SnGaZnSb3 (space group Imm2), Sb_{Sn}^{0}, 30 atoms/cell by r²SCAN → D(E) averaged from about 0.4 eV below to about 0.4 eV above E_F 0.117 states/eV per atom
Al3AsSb2 (space group P63mc), (10-10) surface, 11.0 Å film by PBEsol → electron affinity (EA) 4.2 eV
Al2NbZr3C2 (space group P3m1) by r²SCAN → volume 17 Å³ per atom
FeSi-type OsSi (space group P213) by r²SCAN (remark: doubtful: two programs disagree under PBEsol) → imaginary part of the refractive index at 589 nm 1.557, 193 nm refractive index 3.413
ZrHfS4 (space group C2/c), two-dimensional (2D) nanosheet, 2-layer by PET-OMAD-S+D3(BJ) (machine-learned potential) → energy of cleavage 0.7 J/m²
Cs2CdSnCl6 (space group Fm-3m), I substituting for Cl, 1 in 18 by r²SCAN+D3(BJ) → computed maximum gap around the Fermi energy 2.017 eV, computed gap between the highest occupied and lowest unoccupied levels 2.017 eV
LaCsTe2 (space group R-3m), (11-20) facet, t_film = 9.4 Å by r²SCAN+D3(BJ)-ATM → ionization energy 4.4 eV
D024 Pt3Ti, Lu_{Ti} (site 2 of 2), substitution level 1/8 by PBEsol → substitution energy E_sub -0.7 eV
Pd7Ag2, (10-11) film, about 11 Å thick ({311} on the underlying cubic axes), with Li for the outermost Ag by PBEsol → D(E) averaged from about 0.2 eV below to about 0.2 eV above E_F 1.382 states/eV per atom
Ti2HfSb (space group Cmcm) by r²SCAN+D3(BJ)-ATM → D(E) averaged from about 0.2 eV below to about 0.2 eV above E_F 0.716 states/eV per atom
PdLi2I6, Na_{Li} in a sheet, substitution level 1/8 by HSE06 → electron affinity (EA) 5.3 eV
MgY4AuZn2 (space group R-3m), neutral Mg vacancy, 32-atom cell by vdW-DF2 → D(E) averaged from about 0.4 eV below to about 0.4 eV above E_F 0.945 states/eV per atom
CuNiHfMg (space group F-43m), Cd_{Cu}, substitution level 1/8 by r²SCAN → D(E) averaged from about 0.4 eV below to about 0.4 eV above E_F 0.608 states/eV per atom
In2Ga6AsPBi6 (space group Imm2) by HSE06 (remark: doubtful: it includes the strain energy of another functional's geometry) → mixing energy relative to InGa3AsBi3 and InGa3PBi3 in the Amm2 structure 0.383 meV per atom
SrBa3O4 (space group Cmmm) by LDA → volume 19 Å³ per atom
BiCuSrS3 (space group P2_1/m), (001) facet, t_film = 8.4 Å by PBEsol+D3(BJ) → electron affinity (EA) 3.2 eV
AgAu2RhMg4 (space group R-3m), (11-20) facet, t_film = 9.1 Å by r²SCAN → E_vac − E_F 4.1 eV
Al4PtCo2Ru (space group R-3m) by PBEsol → D(E) averaged from about 0.4 eV below to about 0.4 eV above E_F 0.437 states/eV per atom
ThNCl (space group P4/nmm) by HSE06 → length of lattice vector a 4.079 Å, c-axis lattice parameter 6.985 Å, crystallographic density D_x 8.045 g/cm3, average distance from each atom to its closest neighbor 2.626 Å, smallest interatomic separation 2.338 Å [lab value: a = 4.097, c = 6.895 Å]
Ag3Pt2 (space group P4_2/m), (001) facet, t_film = 8.0 Å by r²SCAN+SOC → E_vac − E_F 4.9 eV
HgCd3Se2Te2 (space group Amm2), Sb_{Te}, substitution level 1/8 by r²SCAN+SOC (remark: doubtful: it includes the strain energy of another functional's geometry) → substitution energy E_sub 1.5 eV
Pt2S2SeTe (space group P2/m), V_{Se}^{0}, vs. pure elements, 24 atoms/cell by HSE06 (remark: doubtful: it includes the strain energy of another functional's geometry) → formation enthalpy 1.9 eV
TiFe2Si (space group Fm-3m), (110) surface, 4.0 Å film by LDA → maximum site-projected spin moment 0.894 Bohr magnetons
Mn2CoIn (space group F-43m), neutral Mn vacancy (next to 4 Co and 4 Mn), 32-atom cell by PBEsol (remark: doubtful) → average outward displacement of the defect's nearest neighbors 0.021 Å, maximum host-atom displacement 0.029 Å
Cu3Ni (space group C2/m) by PBEsol+DMFT → maximum dynamically screened moment of a d shell in the paramagnetic state 0.122 Bohr magnetons, largest instantaneous d-shell magnetic moment 0.963 Bohr magnetons
BiSbTe3 (space group R3m), sheet, 2 layers by rev-vdW-DF2 (remark: doubtful) → electron affinity (EA) 4.6 eV
Ni7V (space group P-6m2) by vdW-DF3-opt1 → D(E) averaged from about 0.4 eV below to about 0.4 eV above E_F 1.581 states/eV per atom
InPt2Hf2Sb (space group I-42d) by r²SCAN → B_0 150 GPa
AmOCl (space group P4/nmm), (100) facet, t_film = 5.9 Å by HSE06 (remark: doubtful) → computed energy gap 2.1 eV
Ga3PtRu2 (space group Cmmm), (010) facet, t_film = 12.7 Å by MACE-MPA-0 (machine-learned potential) → surface energy γ 1.4 J/m²
V3Ti4C3N4 (space group R3m), Sn_{Ti} (site 1 of 4), 8.33% Sn doping by LDA (remark: doubtful: the cells may differ in a second way, such as a distortion that only some of them made, so their differences needn't come from the stated change) → D(E) averaged from about 0.4 eV below to about 0.4 eV above E_F 0.459 states/eV per atom
Bi2SeS3 (space group Cm) by PET-OMAD-S+D3(BJ) (machine-learned potential) → maximum zone-centre phonon frequency ω_max of the modelled cell 389.1 cm-1, mixing energy relative to BiSe2 and BiS2 in the C2/m structure 3.570 meV per atom